{"formula": "Ca2(CN2)F2", "sg": "P21/m", "xc": "HSE06", "static relative permittivity": 8}
{"formula": "tetragonal Al4ZnCdZr2", "sg": "P4/mmm", "xc": "r²SCAN", "E_f [eV/atom]": -0.4}
{"formula": "rhombohedral Pb2LiKTe3", "sg": "R3m", "xc": "r²SCAN", "static relative permittivity": 26}
{"formula": "tetragonal Sn4IrTi", "sg": "P4/nbm", "xc": "PBEsol", "E_f [eV/atom]": -0.3}
{"formula": "ScRhPdPb", "sg": "I-4m2", "xc": "anisotropic Eliashberg theory in PBEsol", "T_c (aniso. Eliashberg) [K]": 0.1}
{"formula": "monoclinic SnWO4 (tin(II) tungstate)", "sg": "Cc", "xc": "r²SCAN", "net spin moment [μB/atom]": 0.0}
{"formula": "trigonal PtK2C6Sb2", "sg": "P-3m1", "xc": "PBEsol", "room-temperature resistivity [μΩ cm]": 23}
{"formula": "ScPd3H4", "sg": "Pm-3m", "xc": "r²SCAN", "volume per atom [Å³/atom]": 9}
{"formula": "cubic SnPdSc", "sg": "F-43m", "xc": "PBEsol", "net spin moment [μB/atom]": 0.0}
{"formula": "monoclinic MgAsSe2I", "sg": "C2/m", "xc": "r2SCAN+rVV10", "average electron effective mass [mₑ]": 0.35}
{"formula": "cubic Pb6HgCa", "sg": "Fm-3m", "xc": "anisotropic Eliashberg theory in PBEsol", "T_c (aniso. Eliashberg) [K]": 1.9}
{"formula": "tetragonal PaKO3", "sg": "P4/mbm", "xc": "HSE06", "calculated smallest direct gap [eV]": 5.23}
{"formula": "cubic PtNa2H6", "sg": "Fm-3m", "case": "temperature: 300, doping: 20", "xc": "r2SCAN's bands with HSE06's correction to the gap (with spin-orbit coupling)", "calculated band gap with SOC (negative for band overlap) [eV]": 4.46}
{"formula": "hexagonal Sr3RhC3N3", "sg": "P6_3/m", "xc": "r²SCAN", "density [g/cm3]": 3.97, "E_hull (compound itself excluded from the hull) [meV/atom]": -46, "E_coh [eV/atom]": 5.54}
{"formula": "rhombohedral LaCsS2", "sg": "R-3m", "xc": "r2SCAN+rVV10", "E_f [eV/atom]": -2.2}
{"formula": "α-cristobalite gallium(III) phosphate", "observed": "GaPO4 (P3121): band gap 7.1 eV", "xc": "HSE06", "calculated bandgap [eV]": 6.7}